Simulation summary

mBEEF run on IrAsF6 in R-3 finished: computed lowest direct band-gap energy E_dir = 2.172 eV
M06-2X run on Zr₂PtS₆ in P3̄1m, -1% biaxial strain in the (0001) plane finished: computed lowest direct band-gap energy E_dir = 4.348 eV, median photon energy hν for optical transitions = 7.881 eV
PBEsol run on K₅BiO₅ in C2/m finished: computed lowest direct band-gap energy E_dir = 1.039 eV
HSE06 run on FeInO₄ in I4₁md (remark: doubtful: this method may have relaxed the cell to another structure than the given one) finished: computed lowest direct band-gap energy E_dir = 2.122 eV, largest local spin magnetic moment μ_spin = 3.118 Bohr magnetons
HSE06 run on Pb4Zn2Se5Te in P3m1 finished: computed lowest direct band-gap energy E_dir = 1.451 eV
LDA run on ordered Mg₀.₂Hg₀.₄Zn₀.₄Se in C222₁ (remark: doubtful: the gap is so narrow that the bands may be crossed or inverted) finished: computed lowest direct band-gap energy E_dir = 0.142 eV
HSE06 run on Ba3AlO4F in I4/mcm, on the lattice of Sr3AlO4F finished: computed lowest direct band-gap energy E_dir = 5.889 eV
TPSS run on Ca₄TaNbO₉ in P3c1 finished: computed lowest direct band-gap energy E_dir = 4.276 eV
HSE06 run on gamma-Ba₄Ta₂O₉ in P6₃/m, +1.2% uniaxial strain along [1-100] finished: computed lowest direct band-gap energy E_dir = 5.639 eV, strain energy = 0.344 meV/atom, stress along the uniaxial loading direction (positive for tension) = 1.185 GPa
SCAN run on CaPbMo₂O₈ in I4̄ finished: computed lowest direct band-gap energy E_dir = 3.287 eV
B3LYP run on As₂Se₃ in C2/m, at 3 GPa finished: computed lowest direct band-gap energy E_dir = 1.408 eV [experimental value: As2Se3 (phase not stated) at ambient pressure: smallest direct gap = 2.0 eV (single crystal, 300 K, optical absorption)]
M06-2X run on AlSiSb in P3m1 finished: computed lowest direct band-gap energy E_dir = 2.503 eV
HSE06 run on Sr2MgBi2 in Cmc21 finished: computed lowest direct band-gap energy E_dir = 1.036 eV
HSE06@PBE run on anatase-type ZrO₂ in I4₁/amd finished: computed lowest direct band-gap energy E_dir = 6.122 eV [experimental value: ZrO2 (monoclinic, P21/c): smallest direct gap = 5.3 eV (electron energy loss spectroscopy)]
PBEsol run on Pb₃Sn₂S₃Te₂ in R3m (remark: doubtful: the gap is so narrow that the bands may be crossed or inverted) finished: computed lowest direct band-gap energy E_dir = 0.132 eV
HSE12s run on rhombohedral LaAlO₃, +4.5% shear strain between [0001] and [11-20] finished: computed lowest direct band-gap energy E_dir = 5.152 eV, median photon energy hν for optical transitions = 10.94 eV [experimental value: unstrained LaAlO3 (R-3c): band gap = 5.6 eV (single crystal, optical measurement)]